Calculated properties

- Hf2TiC3 (space group I4/mmm), N substituting for C (next to 5 Hf and 1 Ti), 1/15 substitution: DFT-PBEsol near-Fermi-level density of states (DOS, window half-width ≈ 0.4 eV) 0.166 states/eV per atom
- RuIrO4 (space group P-421m): LAK near-Fermi-level density of states (DOS, window half-width ≈ 0.4 eV) 0.449 states/eV per atom
- TaMoSTe3 (space group P3m1), Bi substituting for Te (site 3 of 3), 8.33% Bi: rev-vdW-DF2 (remark: doubtful: the average over energy may be far from the value at the Fermi level itself, and can even change the other way) near-Fermi-level density of states (DOS, window half-width ≈ 0.4 eV) 0.542 states/eV per atom
- Al (space group Fm-3m): DFT-PBEsol near-Fermi-level density of states (DOS, window half-width ≈ 0.4 eV) 0.407 states/eV per atom, intraband plasma frequency ωp (isotropic average) 12.48 eV, directionally averaged resistivity–mean free path product 5.007 10⁻¹⁶ Ω m² [experiment: plasma energy 15.1 eV (Drude plasma energy), product of resistivity and mean free path 7.6 10⁻¹⁶ Ω m² (single crystal, by Fuchs' model, residual resistivity against thickness)]
- TiNbB2 (space group Amm2), neutral B monovacancy (site 2 of 2), simulation box of 28 atoms: rev-vdW-DF2 near-Fermi-level density of states (DOS, window half-width ≈ 0.4 eV) 0.479 states/eV per atom
- Hf8N5 (space group P-4m2), neutral N monovacancy (site 1 of 4), simulation box of 26 atoms: AM05 near-Fermi-level density of states (DOS, window half-width ≈ 0.4 eV) 0.522 states/eV per atom
- SiGe4C7 (space group Cm): DFT-r2SCAN near-Fermi-level density of states (DOS, window half-width ≈ 0.4 eV) 0.130 states/eV per atom
- TiZrN2 (space group P4/mmm), neutral Ti vacancy, 32-atom cell: DFT-r2SCAN near-Fermi-level density of states (DOS, window half-width ≈ 0.4 eV) 0.403 states/eV per atom
- TiHfCN (space group R3m), O substituting for N, 25% O substitution: DFT-r2SCAN near-Fermi-level density of states (DOS, window half-width ≈ 0.4 eV) 0.303 states/eV per atom
- NbSiC2 (space group P6_3mc), Sc substituting for Nb, 1/8 substitution: rVV10 near-Fermi-level density of states (DOS, window half-width ≈ 0.4 eV) 0.365 states/eV per atom
- HfTa2C3 (space group I4/mmm), Mn substituting for Hf, 1/5 substitution: DFT-r2SCAN near-Fermi-level density of states (DOS, window half-width ≈ 0.4 eV) 0.293 states/eV per atom
- TaNbCo4 (space group P-3m1), Zr substituting for Ta, 16.7% Zr: DFT-PBE near-Fermi-level density of states (DOS, window half-width ≈ 0.4 eV) 1.464 states/eV per atom, spin polarization P close to the Fermi level -10.19 %, net magnetic moment of the simulation cell (spin only) 12.55 μ_B, highest spin moment of any atom 0.878 μ_B
- InBP2 (space group R3m), neutral B monovacancy, simulation box of 28 atoms: DFT-r2SCAN (remark: doubtful: the average over energy may be far from the value at the Fermi level itself, and can even change the other way) near-Fermi-level density of states (DOS, window half-width ≈ 0.4 eV) 0.113 states/eV per atom
- LiLaSnP2 (space group Pmmm): AM05 near-Fermi-level density of states (DOS, window half-width ≈ 0.4 eV) 0.322 states/eV per atom
- TaNb3N4 (space group Imm2): DFT-r2SCAN near-Fermi-level density of states (DOS, window half-width ≈ 0.4 eV) 0.171 states/eV per atom
- Hf3Ti2CN4 (space group R3m), Pb substituting for Ti (site 1 of 2), 16.7% Pb substitution: DFT-PBE near-Fermi-level density of states (DOS, window half-width ≈ 0.4 eV) 0.313 states/eV per atom
- WMoGe2Si2 (space group C2/m), neutral W on the Mo site, simulation box of 36 atoms: DFT-r2SCAN near-Fermi-level density of states (DOS, window half-width ≈ 0.4 eV) 0.144 states/eV per atom
- NbSnS2 (space group P6_3/mmc): DFT-r2SCAN near-Fermi-level density of states (DOS, window half-width ≈ 0.4 eV) 0.319 states/eV per atom
- Ta3Nb5N8 (space group Pm), Zr substituting for Nb (site 1 of 5), 1 in 10: DFT-PBEsol near-Fermi-level density of states (DOS, window half-width ≈ 0.4 eV) 0.226 states/eV per atom
- ordered TiGe0.25Si1.75 (space group C2), neutral Ge on the Ti site (site 1 of 3), simulation box of 24 atoms: DFT-PBEsol near-Fermi-level density of states (DOS, window half-width ≈ 0.4 eV) 0.397 states/eV per atom
- Ga4PAsSb2 (space group P1), neutral Ga on the Sb site (site 1 of 2), simulation box of 32 atoms: WC near-Fermi-level density of states (DOS, window half-width ≈ 0.4 eV) 0.152 states/eV per atom
- WCrN2 (space group P3m1): DFT-PBE (remark: doubtful) near-Fermi-level density of states (DOS, window half-width ≈ 0.4 eV) 0.586 states/eV per atom
- B2 SrCd: WC near-Fermi-level density of states (DOS, window half-width ≈ 0.4 eV) 0.660 states/eV per atom
- Hf3C2N (space group I4/mmm), neutral C monovacancy, simulation box of 30 atoms: optB88-vdW near-Fermi-level density of states (DOS, window half-width ≈ 0.4 eV) 0.219 states/eV per atom